First-principles data

Formula	Space group	Case	Theory	Remark	Result	experiment
D019 Fe3Ga	-	spins up-up-down	DFT-PBEsol	doubtful	near-Fermi-level density of states (DOS, window half-width ≈ 0.2 eV) 1.385 states/eV per atom; maximum spin magnetic moment on a single atom 2.083 μ_B	Fe3Ga (Fm-3m): ordered moment 1.7 μB (for Fe)
Cr1 Pd12	Im-3	-	DFT-PBEsol	not the ground state	near-Fermi-level density of states (DOS, window half-width ≈ 0.4 eV) 1.444 states/eV per atom; near-EF spin polarization 21.04 %; maximum spin magnetic moment on a single atom 1.613 μ_B	-
Fe2Co3Pt	P-3m1	+2.4% uniaxial strain along [0001]	DFT-PBEsol	-	mean transverse strain ε_trans -0.501 %	-
C4H4O2	P21	at 2 GPa	rVV10	doubtful: two programs disagree under rVV10	directionally averaged hole effective mass (harmonic mean) 2.938 m0	-
UIr	P21/c	+1.5% uniaxial strain along [010]	optPBE-vdW	-	near-Fermi-level density of states (DOS, window half-width ≈ 0.4 eV) 2.435 states/eV per atom; near-EF spin polarization 44.99 %; maximum spin magnetic moment on a single atom 1.413 μ_B	unstrained UIr (P21/c): ordered moment 0.6 μB (for U)
Co2 Fe1 Ni9	P4/mmm	at 2 GPa	DFT (LDA)	-	magnetic moment per atom 0.94 μB per atom	-
GdMn2Si2	I4/mmm	-	optPBE-vdW	-	magnetic moment per atom 2.09 μB per atom	saturation moment per atom 0.874 μB (ThCr2Si2 type, powder, 4.2 K, at 20 kOe, Faraday method)
La1 Mo1 O4	I41/amd	-	PBEsol+U	-	magnetic moment per atom 0.16 μB per atom	-
HfCr3C2N2	R-3m	-	DFT-PBEsol	not the ground state; doubtful	magnetic moment per atom 0.72 μB per atom	-
Au1 Cl3	P21/c	at 2 GPa	rev-vdW-DF2	-	calculated bandgap 1.01 eV	-
Ga1 Pb1 Si1 Y1	P4/mmm	-	DFT-HSE06	-	B0 63 GPa	-
C2H6O6	P21/c	-	rVV10	doubtful	electron effective mass m* 3.85 m0	-